Computed values

compound  space group  system  theory  remark  result  experiment
ordered MoS0.5Se1.5  -  2D slab, biaxially strained in plane by +0.75%  PBE0@PBE  doubtful  ionization potential (IP) 6.20 eV  -
SnGe  Imm2  +2.4% biaxial strain in the (100) plane, other dimensions held  PET-MAD-S 1.6 (machine-learned potential)  -  ΔE vs. the undeformed cell 11.37 meV/atom; mean in-plane stress σ∥ (positive = tensile) 2.523 GPa  -
N5Ta8  P4/mmm, tetragonal  -  PBEsol  -  lattice parameter a 4.310 Å; lattice parameter c 8.678 Å; density 15.63 g cm⁻³; avg. NN distance rNN 2.159 Å  -
FeMnNi6  P4/mmm, tetragonal  (001)-plane biaxial strain: +1.5%  LDA  -  DOS within ~0.2 eV of EF 0.870 states/eV per atom; spin polarization near the Fermi level -27.68 %; maximum local spin moment 3.136 μ_B  -
TaNbN2  P-6m2  +3% biaxial strain in the (11-20) plane, other dimensions held  PBEsol  -  DOS within ~0.2 eV of EF 0.205 states/eV per atom; mean Fermi velocity ⟨vF⟩ 3.789 10⁵ m/s  -
Bi2O6SnZn  R3, rhombohedral  -  PBEsol  -  hole eff. mass (directional harmonic avg.) 2.067 m0  -
GeSi2  P-3m1, trigonal  +3.6% biaxial strain parallel to (0001), zero out-of-plane strain  PBE0  -  theoretical Eg (direct) 1.901 eV  -
Co5MnO12  C2/m  -  r2SCAN  -  DOS within ~0.4 eV of EF 0.409 states/eV per atom; spin polarization near the Fermi level -87.41 %; maximum local spin moment 2.552 μ_B  -
Ag2LiNaSe2  P4mm, tetragonal  -  PBEsol  -  lowest zone-center optical phonon frequency (negative if imaginary) 42.36 cm⁻¹  -
CoGePt3Si3  Pm, monoclinic  -  PET-OMat-S (machine-learned potential)  -  shear modulus (VRH average) 69.64 GPa; modulus of elasticity (Hill average) 183.6 GPa; polycrystalline Poisson's ratio ν (Hill average) 0.318; aggregate compressional wave velocity VP 4.814 km/s; polycrystalline shear wave velocity 2.487 km/s; Debye temperature (elastic) 337.9 K  -
Janus SnSSe  P3m1  at 3 GPa  PBE+D3(BJ)  -  volume change -7.250 %  -
HfSSe3V  P3m1, trigonal  -  PBE+D3(BJ)  -  atomic volume 21.0 Å³ per atom  -
C2SiTa  P3m1, trigonal  -  rev-vdW-DF2  -  theoretical Eg 0.00 eV  -
ordered Na1.5Li1.5Sb  P3m1, trigonal  same cell size and shape as Na3Li3As2  PBE  -  electron effective mass 0.35 m0  -
Cu2InAlSe4  I-4  -  PBEsol  -  formation energy -0.50 eV/atom  -
O9Pb3TiZr2  Amm2, orthorhombic  -4.5% biaxial strain parallel to (100), zero out-of-plane strain  r2SCAN+rVV10  -  theoretical Eg (direct) 3.038 eV  -
Fe2O6Sr3Zn  P4/mmm, tetragonal  -  PBEsol  -  DOS within ~0.4 eV of EF 0.383 states/eV per atom; spin polarization near the Fermi level -66.90 %; maximum local spin moment 2.736 μ_B  -
CaClF  P63/mmc, hexagonal  (11-20)-plane biaxial strain: +2%  PBE  -  ΔE vs. the undeformed cell 2.183 meV/atom; mean in-plane stress σ∥ (positive = tensile) 0.851 GPa  -
Ag2HgO2  I4/mmm, tetragonal  same cell size and shape as K2HgO2  PBEsol  doubtful  DOS within ~0.2 eV of EF 0.223 states/eV per atom  -
Ge2Si5C5  Cm  at 8 GPa  GFN1-xTB (tight binding)  doubtful: it relaxed to a cell whose proportions differ from the given one's by over 8%  DOS within ~0.4 eV of EF 0.302 states/eV per atom  -
GeSi3  R3m  -  CHGNet 0.3.0 (machine-learned potential)  without LO-TO splitting  ω_max(Γ) 384 cm⁻¹  Si0.75Ge0.25 (diamond-type random alloy, Fd-3m): highest zone-centre phonon 502 cm⁻¹ (film, 300 K, Raman scattering)
TiSi  Cmmm  -  rSCAN  -  atomic volume 14.4 Å³ per atom  -
Pd3Zn3SnGe  Pm  -  PBEsol  -  formation energy -0.34 eV/atom  -
ordered Ga0.5Al0.5As  Cc, monoclinic  -  RPBE  doubtful: it includes the strain energy of another functional's geometry  E − E(Cm ordering) -0.056 meV/atom  -